First-principles data

Mg2AgBi2 (C2/m) / r2SCAN+rVV10 / computed bandgap 0.00 eV
2H-tungsten ditelluride / DD-r2SCANH with spin-orbit coupling / computed bandgap 1.01 eV [experiment: WTe2 (1T' monolayer, Pmn21): band gap = 0.06 eV (monolayer, film, ARPES)]
K9NaNi5O10 (I4) / r2SCAN+U / computed bandgap 2.55 eV
(NH4)3Pb3BiTe4F4 (R3m) / optB86b-vdW / computed bandgap 1.11 eV